| Compound | Symmetry | Case | lab value | Method | Remark | Volume [Å³ per atom] |
|---|---|---|---|---|---|---|
| lanthanum iridium cobalt oxide LaIrCoO6 | P312, no. 149 | at p = 2 GPa | - | MACE-MPA-0 (machine-learned potential) | - | 13 |
| Pb2Cd2SSe3 | Cm | at 3 GPa | - | r2SCAN | - | 24 |
| GaSF | Amm2 | - | - | rev-vdW-DF2 | doubtful: two programs disagree under rev-vdW-DF2 | 19 |
| Ta2OsIr2NiZn2 | C222 | - | - | PBEsol | - | 14 |
| lithium tantalum oxide Li7TaO6 | R3, no. 146 | - | - | r2SCAN | - | 9 |
| Cu3Co4Ni5 | Pmm2 | at 5 GPa | - | PBEsol | - | 10 |
| vanadium rhenium niobium sulfide VReNbS6 | Cm, no. 8 | - | - | rev-vdW-DF2 | - | 18 |
| AsIn3Sb2 | P-3m1, no. 164 | +0.8% strain applied along the [0001] axis | - | PET-OMAD-S (machine-learned potential) | - | 26 |
| ScZrP2 | R-3m | - | - | r2SCAN | - | 19 |
| chalcopyrite copper aluminium diselenide | - | - | volume 21.54 Å³/atom (diffraction) | SevenNet-0 (machine-learned potential) | - | 22 |
| intermetallic Ag5Al2 | I4/mmm, no. 139 | at p = 7.5 GPa | - | HSE03 | - | 16 |
| cesium copper hafnium selenide Cs2Cu2HfSe4 | P1, no. 1 | - | - | HSE06 | - | 31 |